| formula | space group | system | method | ionization potential (IP) [eV] | expt. |
|---|---|---|---|---|---|
| stibnite (Sb₂S₃) | - | two-dimensional crystal, 3-layer slab | r2SCAN+rVV10 | 5.62 | - |
| Ge₅Si | Imm2, no. 44 | (010) face, hydrogen-terminated film, 6.1 Å thick | WC | 4.66 | - |
| chalcopyrite SnBeAs₂ | - | (110) face, 15.8 Å thick film | RPBE | 4.66 | - |
| Bi₄PO₄Cl | C2/m, no. 12 | (010) face, 7.7 Å thick film | GGA-PBE | 4.47 | - |
| ordered AlP₀.₅As₀.₅ | R3m, no. 160 | (112̄0) face, 9.9 Å thick film | PBE+D3 | 5.47 | - |
| open-framework Si (Si24) | - | (001) face, hydrogen-terminated film, 12.7 Å thick | GGA-PBE | 4.41 | - |
| beta-BeO | - | (100) face, 11.5 Å thick film | r²SCAN | 7.18 | - |
| AlKF₄ | I4̄m2, no. 119 | (100) face, 11.0 Å thick film | GGA-PBE | 8.82 | - |
| Ge₂SiH | - | two-dimensional crystal, F-terminated in place of the outermost H | WC | 6.81 | - |
| cuprite Cu₂O | - | (111) face, 7.3 Å thick film | vdW-DF-cx | 4.95 | ionisation energy = 5.78 eV ((111) face, 90 K, 6 eV laser photoemission) |
| ordered Hf₀.₅Ti₀.₅O₂ | P2₁2₁2, no. 18 | (010) face, 10.2 Å thick film | GGA-PBEsol | 6.78 | - |
| α-SnO | P4/nmm, no. 129 | two-dimensional crystal, 1-layer slab | DFT-LDA | 5.48 | SnO (P4/nmm): ionisation energy = 4.65 eV (film, p-type, measured in air, photoelectron spectroscopy in air) |